{"formula": "ScGaAl2Se6 (scandium gallium aluminum selenide)", "sg": "R3", "xc": "r2SCAN", "calculated smallest direct gap [eV]": 1.309}
{"formula": "ordered In0.25Ga0.75Se", "sg": "P3m1", "case": "-1.5% biaxial strain in the (0001) plane, other dimensions held", "xc": "PBE+D3(BJ)", "mean electron effective mass [electron masses]": 0.10}
{"formula": "MgCoNi2C (magnesium cobalt nickel carbide)", "sg": "P4/mmm", "case": "+1.5% shear strain between [100] and [001]", "xc": "r2SCAN", "density of states at the Fermi level [states/eV per atom]": 0.621, "energy relative to the unstrained cell [meV/atom]": 0.635, "shear stress [GPa]": 1.227}
{"formula": "ordered Ge0.2Si0.8", "sg": "C2/m", "case": "+3% uniaxial strain along [010]", "xc": "GFN1-xTB (tight binding)", "energy relative to the unstrained cell [meV/atom]": 6.902, "uniaxial stress, positive in tension [GPa]": 3.226}
{"formula": "Ba3Zr2TiO9 (barium zirconium titanium oxide)", "sg": "P4/mmm", "xc": "rigid-ion Morse (force field)", "shear modulus (Hill average) [GPa]": 102.4, "Young's modulus (Hill average) [GPa]": 256.9, "elastic constant C11 [GPa]": 332.2, "elastic constant C12 [GPa]": 91.37, "elastic constant C13 [GPa]": 98.76, "elastic constant C33 [GPa]": 328.8}
{"formula": "Fe2Mn3V4O18 (iron manganese vanadium oxide)", "sg": "P-1", "xc": "PBE+U", "net magnetic moment [μB per atom]": 0.04}
{"formula": "Ga4P2AsSb", "sg": "Pmm2", "xc": "SevenNet-l3i5 (machine-learned potential)", "shear modulus (Hill average) [GPa]": 30.74, "Young's modulus (Hill average) [GPa]": 78.96, "Poisson's ratio (Hill average)": 0.284, "Vickers hardness (empirical estimate) [GPa]": 4.641, "longitudinal speed of sound in a polycrystal [km/s]": 4.638, "transverse speed of sound in a polycrystal [km/s]": 2.546}
{"formula": "Co-Ni-Al compound CoNiAl4", "sg": "R-3m", "xc": "EAM (force field)", "lowest optical phonon at the zone centre (negative if imaginary) [cm⁻¹]": 55.34}
{"formula": "NaBiZrTiO6", "sg": "Cm", "xc": "PBEsol", "remark": "doubtful", "hole mass (harmonic mean over directions) [m_e]": 1.726}
{"formula": "TaNb2TiN4", "sg": "R3m", "xc": "PET-MAD-S 1.6 (machine-learned potential)", "formation energy [eV per atom]": -1.33}
{"formula": "ferroelectric orthorhombic hafnium oxide", "case": "at 10 GPa", "xc": "PBEsol", "calculated smallest direct gap [eV]": 4.608, "measured": "HfO2 (monoclinic, P21/c) at ambient pressure: smallest direct gap = 5.61 eV (powder, 300 K, diffuse reflectance)"}
{"formula": "Mg2AsI", "sg": "R3m", "xc": "PBEsol", "volume [Å³ per atom]": 31.2}
{"formula": "Ba2ZrTiO6 (barium zirconium titanium oxide)", "sg": "P4/mmm", "case": "+0.8% uniaxial strain along [001]", "xc": "PBE", "lattice constant a [Å]": 5.812, "lattice constant c [Å]": 4.188, "density [g/cm³]": 5.984, "mean distance to the nearest neighbour [Å]": 2.205, "shortest distance from Ba to its first shell of neighbours [Å]": 2.906, "longest distance from Ba to its first shell of neighbours [Å]": 2.934}
{"formula": "WC-type chromium monocarbide", "case": "-1% biaxial strain in the (0001) plane", "xc": "MACE-MPA-0 (machine-learned potential)", "remark": "without LO-TO splitting", "highest zone-center phonon frequency [cm⁻¹]": 426}
{"formula": "BaSiN2", "sg": "P3m1", "case": "on the lattice of PbSiN2", "xc": "LDA", "calculated band gap [eV]": 0.00, "measured": "unstrained BaSiN2 (Cmce): optical gap = 4.1 eV (roughly, at an unstated temperature)"}
{"formula": "SnPtS4 (tin platinum sulfide)", "sg": "P-3m1", "case": "-1% biaxial strain in the (0001) plane", "xc": "PBE+D3(BJ)", "calculated band gap [eV]": 0.69}
{"formula": "ordered Ga0.5Al1.5O3", "sg": "R-3", "case": "R-3 order with 12% unlike pairs", "xc": "HSE06@PBE", "calculated band gap [eV]": 6.71, "measured": "Ga0.5Al1.5O3 (alloy, R-3c): band gap = 7.88 eV (film, XPS energy-loss onset)"}
{"formula": "GeSi2N4", "sg": "Pm", "case": "+0.5% biaxial strain in the (100) plane", "xc": "PBEsol", "mean electron effective mass [electron masses]": 0.40}
{"formula": "ordered WS0.5Se1.5", "case": "two-dimensional (2D) nanosheet", "xc": "PBEsol", "remark": "doubtful", "ionization potential [eV]": 5.43}
{"formula": "CuPt-type In0.5Al0.5P", "xc": "PBEsol", "formation energy [eV per atom]": -0.37}
{"formula": "HfZrGeSiO8", "sg": "I-4", "case": "+0.75% uniaxial strain along [100]", "xc": "PET-MAD-S 1.6+D3(BJ) (machine-learned potential)", "volume [Å³ per atom]": 10.0}
{"formula": "Al3SbAs2", "sg": "P3m1", "case": "on the lattice of Ga3SbAs2", "xc": "PBEsol", "bulk modulus [GPa]": 68}
{"formula": "PtPd2NiSi4 (platinum palladium nickel silicide)", "sg": "Pm", "xc": "PBEsol", "density of states within about 0.2 eV of the Fermi level [states/eV per atom]": 0.279}
{"formula": "magnesium orthosilicate", "sg": "Fd-3m", "case": "-2.4% uniaxial strain along [110]", "xc": "MACE-MPA-0+D3(BJ) (machine-learned potential)", "volume [Å³ per atom]": 9.4, "measured": "unstrained Mg2SiO4 (Fd-3m): volume = 9.36 Å³/atom (diffraction)"}